First-principles data

Within r²SCAN, Cr$_{3}$Si (Pm-3n) is found to have a density of states within about 0.2 eV of the Fermi level of 0.650 states/eV per atom.

BiSbSeTe$_{2}$ (P2$_{1}$/m) (under uniaxial strain of +1.2% in the [100] direction) was studied in PBE+D3(BJ), where its volume equals 31 Å³/atom.

Within GGA-PBE, BiNiO$_{3}$ (R3c) ((11-20)-plane biaxial strain: +4.5%, cell clamped out of plane) is found to have a mean distance to the nearest neighbour of 2.075 Å, a shortest distance from Ni to its first shell of neighbours of 1.994 Å and a longest distance from Ni to its first shell of neighbours of 2.100 Å.

Within PET-OMat-S (machine-learned potential), MoHfP$_{2}$ (P-3m1) (under uniaxial strain of +1.2% in the [11-20] direction) is found to have a volume of 16 Å³/atom.

Measurements on LaScO3 (Pnma) find a band gap of 6.0 eV (onset of optical conductivity). Within GW (G0W0@PBEsol), cubic perovskite LaScO$_{3}$ is found to have a calculated band gap of 4.0 eV.

CdZn$_{5}$Se$_{6}$ (P3m1) was studied in PET-OMAD-S (machine-learned potential), where its elastic constant C44 equals 21.37 GPa.

MnPtNi$_{2}$ (Pmmm) was studied in PET-OMat-S (machine-learned potential), where its bulk modulus equals 163 GPa.

In$_{4}$PN$_{3}$ (P-43m) was studied in PET-MAD-S 1.6 (machine-learned potential) (remark: without LO-TO splitting), where its highest zone-center phonon equals 498 cm-1.

Within GGA-PBEsol, Fe$_{3}$Ni$_{3}$C$_{2}$ (C2) (under uniaxial strain of -4.5% in the [001] direction) is found to have a lattice constant a of 7.931 Å, a lattice constant b of 4.651 Å, a lattice constant c of 4.112 Å, a density of 8.050 g/cm³, a mean distance to the nearest neighbour of 1.874 Å and a shortest distance from Fe to its first shell of neighbours of 1.875 Å.

Within HSE, Y2AlGaN4 (R3m) is found to have a calculated smallest direct gap of 2.147 eV.

SrAgAs (P6$_{3}$/mmc) (under uniaxial strain of +1.2% in the [1-100] direction) was studied in MACE-MPA-0 (machine-learned potential), where its lowest optical phonon at the zone centre (negative if imaginary) equals 56.33 cm⁻¹.

delta-WN (under uniaxial strain of +2.4% in the [1-100] direction) was studied in PET-MAD-S 1.6 (machine-learned potential), where its energy relative to the unstrained cell equals 7.193 meV/atom and its uniaxial stress, positive in tension equals 9.125 GPa.

Within LDA, MgSnP$_{2}$C$_{2}$ (Pmm2) (remark: doubtful: it relaxed to a cell whose proportions differ from the given one's by over 8%) is found to have a formation energy of 0.4 eV/atom.

Zr$_{3}$Ag (Pm-3m) (-1.5% (001) biaxial strain) was studied in GGA-PBEsol (remark: without LO-TO splitting), where its highest zone-center phonon equals 201 cm-1.

SrZnSn$_{2}$O$_{6}$ (R3) was studied in GGA-PBEsol (remark: without LO-TO splitting), where its highest zone-center phonon equals 638 cm-1.

Within r2SCAN+rVV10, GeIn$_{2}$Te$_{4}$ (R3m) is found to have a lattice constant a of 4.208 Å, a lattice constant c of 40.97 Å, a density of 6.444 g/cm³ and a mean distance to the nearest neighbour of 2.894 Å.

Within GGA-PBEsol, SnGe (I-4m2) is found to have a density of states within about 0.2 eV of the Fermi level of 0.427 states/eV per atom and a mean Fermi velocity of 12.42 10⁵ m/s.

Within LDA, a 2D sheet of WMoSe$_{4}$ (isotropic in-plane strain of +1.5%) is found to have a mean in-plane stress, positive in tension of 2.158 N/m.

rock-salt SrTe was studied in GGA-PBE (remark: without LO-TO splitting), where its highest zone-center phonon equals 111 cm-1.

Within r²SCAN, SnSi$_{5}$ (P3m1) is found to have a bulk modulus of 83 GPa.

A 2D sheet of BSb was studied in r²SCAN (remark: without LO-TO splitting), where its highest zone-center phonon equals 720 cm-1.

TiN (+1.6% uniaxial deformation along [111], cell otherwise fixed) was studied in GGA-PBE, where its density of states within about 0.2 eV of the Fermi level equals 0.436 states/eV per atom, its mean Fermi velocity equals 6.843 10⁵ m/s, its energy relative to the unstrained cell equals 3.615 meV/atom and its uniaxial stress, positive in tension equals 7.814 GPa.

InScN2 (P3m1) was studied in PET-OMat-S (machine-learned potential), where its volume equals 15 Å³/atom.

RuO$_{4}$ (C2/c) (at a pressure of 6 GPa) was studied in r2SCAN+D3(BJ), where its hole mass (harmonic mean over directions) equals 1.543 m_e.